First-principles data

rigid-ion Morse (force field) run on Zn₂SnGeO₆ (C2/m, #12), +2% uniaxial strain parallel to [001] finished: mean atomic volume = 11.7 Å3/atom
PBE run on BiAs₃Se₂Te₄, nanosheet, in the BiSb₃Se₂Te₄ lattice (remark: doubtful) finished: conduction band minimum below the vacuum level = 4.97 eV
PBE run on Co2OSeI2 (P4mm) finished: density = 5.795 g/cm3, mean NN distance = 2.421 Å, unit-cell parameter a = 3.787 Å, lattice constant c = 9.324 Å, average distance from the Co site to its 2 nearest neighbors = 1.895 Å
PBE+D3(BJ) run on 1T-ZrS2 (P-3m1), on the lattice of ZrSe2 finished: theoretical VBM–CBM gap = 1.08 eV; vs observed: unstrained ZrS2 (1T, P-3m1): band gap 1.7 eV
PET-OMat-S (machine-learned potential) run on Ni₁₂HgAl₃ (P4/mmm, #123) finished: arithmetic mean of the Voigt and Reuss shear moduli = 71.18 GPa, VRH Young's modulus = 188.2 GPa, C11 = 230.5 GPa, C12 = 150.0 GPa, C13 = 150.0 GPa, C33 = 226.2 GPa
LDA run on Si₃CSn₂ (P3m1, #156) finished: DOS near E_F (about ±0.2 eV) = 0.330 states/eV per atom
PBEsol run on Cu₄In₃AlO₈ (C2/m, #12) (remark: doubtful) finished: hole effective mass m_h* harmonically averaged over directions = 3.269 m_0
PBE run on vacancy-ordered double perovskite K₂SnBr₆ (Fm3̄m, #225), ε_biax = -0.5% in the (110) plane (remark: without LO-TO splitting) finished: highest optical phonon frequency at Γ = 203 cm⁻¹
MACE-MPA-0 (machine-learned potential) run on ScGa₂AlN₄ (Cm, #8) finished: formation energy = -0.76 eV per atom
WC run on 2H-GaAs finished: mean atomic volume = 23.0 Å3/atom; vs observed: GaAs (F-43m): volume 22.59 Å³/atom (diffraction)
AM05 run on h-MgO (P63/mmc), +2.25% uniaxial strain along [0001], other dimensions held finished: theoretical VBM–CBM gap = 3.05 eV; vs observed: unstrained MgO (Fm-3m): band gap 7.77 eV
PBE run on MnVO₃ (R3̄, #148), pressure: 3 GPa finished: mean atomic volume = 10.1 Å3/atom
SevenNet-l3i5 (machine-learned potential) run on SrMg₄Ti (P6̄m2, #187) finished: minimum optical phonon frequency ω_min at the Γ point (imaginary modes negative) = 53.66 cm⁻¹
EAM (force field) run on Ru (Im-3m), at 4 GPa finished: enthalpy difference with respect to the hcp phase = 212.1 meV per atom
PBEsol run on Sr2ZrSnO6 (I4/m), -1.6% uniaxial strain along [001] finished: minimum optical phonon frequency ω_min at the Γ point (imaginary modes negative) = -98.63 cm⁻¹, ε_∞ (isotropic average) = 4.348, orientationally averaged refractive index in the long-wavelength limit = 2.085, optical anisotropy Δn (n_e − n_o) = 0.032
PBE+D3(BJ) run on InTe (P6₃/mmc, #194), -0.8% uniaxial strain parallel to [112̄0] finished: minimum optical phonon frequency ω_min at the Γ point (imaginary modes negative) = 16.82 cm⁻¹
PW91 run on Fe₂Pt₃ (R3̄m, #166), alternating spin-up and spin-down (112̄0) planes finished: magnetization M = 0.00 μB/atom
PBEsol run on GeSiO4 (Cmmm), -1% biaxial strain in the (001) plane finished: hole effective mass m_h* harmonically averaged over directions = 1.222 m_0, E_strain = 2.806 meV per atom, mean in-plane normal stress in the tension-positive convention = -4.786 GPa
r²SCAN+D3(BJ) run on wurtzite AlN (P63mc), -2.4% biaxial strain in the (10-10) plane finished: m_e* = 0.32 m_0
PBEsol run on ordered Zr₀.₇₅Hf₀.₂₅O₂ (Pmm2, #25), +1.5% uniaxial strain parallel to [100] finished: E_strain = 1.716 meV per atom, uniaxial tensile stress (negative in compression) = 3.487 GPa
MACE-MPA-0 (machine-learned potential) run on SiSn (Pmma) (remark: without LO-TO splitting) finished: highest optical phonon frequency at Γ = 384 cm⁻¹
r2SCAN run on ordered LiCl₀.₇₅Br₀.₂₅ (Cmmm, #65), -1% uniaxial strain parallel to [100] finished: theoretical E_g^dir = 6.382 eV
PBE run on rock-salt SnS (Fm3̄m, #225), ε_biax = +2% in the (001) plane finished: mean atomic volume = 25.8 Å3/atom; vs observed: unstrained SnS (Fm-3m): volume 24.39 Å³/atom (diffraction)
HSE06 run on SnPbSSe, nanosheet (remark: doubtful) finished: theoretical E_g^dir = 1.390 eV